Computed values

Formula	Symmetry	System	Method	Remark	Net magnetic moment [μB per atom]	measured
L12-ordered Fe3Pt	-	+2% uniaxial strain along [001]	LDA	-	1.9	unstrained Fe0.75Pt0.25 (alloy, Fm-3m): saturation moment per atom 2.02 μB (experiment)
NaMnS2O8	P321	-	r²SCAN	-	0.3	-
tetragonal Hf2Cr3N5	No. 139	-	PBEsol	not the ground state	0.7	-
orthorhombic PdNi2	No. 71	+2% biaxial strain in the (010) plane, other dimensions held	PBEsol	-	0.6	-
orthorhombic Ti4CoAl7	No. 47	-	r²SCAN	not the ground state	0.2	-
tetragonal Fe3Co2Ni7	No. 115	-2.4% biaxial strain in the (001) plane	PBEsol	-	1.3	-
rhombohedral CoAl	No. 166	+1.5% uniaxial strain along [11-20]	LAK	-	0.8	-
hexagonal FeI3O9	No. 173	-	PBEsol+U	not the ground state	0.4	-
monoclinic ZrVSe4	No. 7	+1.6% biaxial strain in the (001) plane, other dimensions held	PW91	-	0.2	-
rhombohedral TiBiRu2O6	No. 146	-	r²SCAN	-	0.1	-
hexagonal Pr2O3	No. 191	-	LDA	-	0.8	-
dwornikite (H2NiSO5)	-	-	HSE06	-	0.2	-
C15 ZrMn2	No. 227	-	PW91	-	0.5	-
tetragonal NiMn	No. 123	-	PBEsol	-	0.0	-
orthorhombic SrMn2O4	No. 70	on the lattice of CaMn2O4	PBE	-	0.0	-
CoMo	Pm-3m	-	PBE	-	1.0	-
tetragonal HfCrN2	No. 123	-	LDA	-	0.7	-
triclinic MnAlO3	No. 2	-2.4% biaxial strain in the (001) plane	PBE	-	0.0	-
FeCoSn2	P2/m	-	r²SCAN	-	0.8	-
hexagonal LiVNCl	No. 187	-	PBEsol	-	0.1	-
orthorhombic Mn2SeSO8	No. 38	+2% biaxial strain in the (001) plane, other dimensions held	PBE	-	0.8	-
tetragonal Fe2PtNi9	No. 123	-	WC	-	0.9	-
hexagonal FeNbS4	No. 187	-	vdW-DF2	-	0.3	-
orthorhombic BaGdAgTe3	No. 63	-	PBE+U	-	1.2	-
γ′-Fe3NiN	-	-	PBEsol	-	1.5	saturation moment per atom 1.43 μB (powder)
rhombohedral Mo6NiSe8	No. 148	-	PBE	-	0.0	-
Mn2NiO3	P-3m1	-2.4% uniaxial strain along [0001]	PBEsol	doubtful: the cells may differ in a second way, such as a distortion that only some of them made, so their differences needn't come from the stated change	1.6	-
LaVO3	Pm-3m	on the lattice of NdVO3	LDA	doubtful	0.0	-
rhombohedral CrFeO3	No. 161	-	LDA+U	-	0.0	-
trigonal CoPdNi	No. 156	-	r²SCAN	-	1.0	-
NiMnSb	I-4m2	on the lattice of AuMnSb	PBEsol	-	0.0	unstrained NiMnSb (cubic, F-43m): saturation moment per atom 1.31 μB
hexagonal Ni3Co3Al2	No. 187	-	revPBE	-	0.6	-